1. FeMnNi6 in Fm-3m, ε_biax = -2.25% in the (001) plane: MACE-MPA-0 (machine-learned potential) average volume per atom 11.0 Å3/atom
2. orthorhombic iron diselenide, ε_biax = +2% in the (010) plane: WC average volume per atom 16.9 Å3/atom; vs observed: unstrained FeSe2 (Pnnm): volume = 16.58 Å³/atom (diffraction)
3. AlCu2InO4 in P2/m: PBE average volume per atom 12.2 Å3/atom
4. B2InN3 in P3m1: rev-vdW-DF2 average volume per atom 10.8 Å3/atom
5. AlAs6Ga7Sb2 in R3: PBEsol average volume per atom 22.1 Å3/atom
6. ZrSiC2 in P3m1, at 9 GPa: PET-OMat-S+D3(BJ) (machine-learned potential) average volume per atom 12.5 Å3/atom
7. InGaPAs in P3m1, +1% biaxial strain in the (0001) plane: GFN1-xTB (tight binding) average volume per atom 24.9 Å3/atom
8. Au in I4/mmm: PET-OMat-S (machine-learned potential) (remark: doubtful: it relaxed to a cell whose proportions differ from the given one's by over 8%) average volume per atom 18.0 Å3/atom; vs observed: Au (Fm-3m): volume = 16.88 Å³/atom (293 K, diffraction)
9. LuGa3 in Pm-3m: r2SCAN average volume per atom 18.0 Å3/atom; vs observed: volume = 18.11 Å³/atom (diffraction)
10. Ru4GeSi3 in R3, +3.6% biaxial strain in the (11-20) plane: PBEsol average volume per atom 13.8 Å3/atom
11. wurtzite cadmium selenide, under uniaxial strain of -3% in the [0001] direction: optB88-vdW average volume per atom 29.4 Å3/atom; vs observed: unstrained CdSe (P63mc): volume = 28.05 Å³/atom (diffraction)
12. Ba2FeO5Sc in Imma: PBE+U average volume per atom 15.8 Å3/atom
13. GeSiO4 in P-421m, +2.4% biaxial strain in the (100) plane: PET-OMat-S (machine-learned potential) average volume per atom 9.1 Å3/atom
14. zinc silicon nitride in P-6m2: r²SCAN+D3(BJ) average volume per atom 9.9 Å3/atom
15. Br6Cs2InLi in Fm-3m, P = 1.5 GPa: PBEsol average volume per atom 29.7 Å3/atom
16. K6Te4Zn in P6_3mc: PET-MAD-S 1.6 (machine-learned potential) average volume per atom 38.8 Å3/atom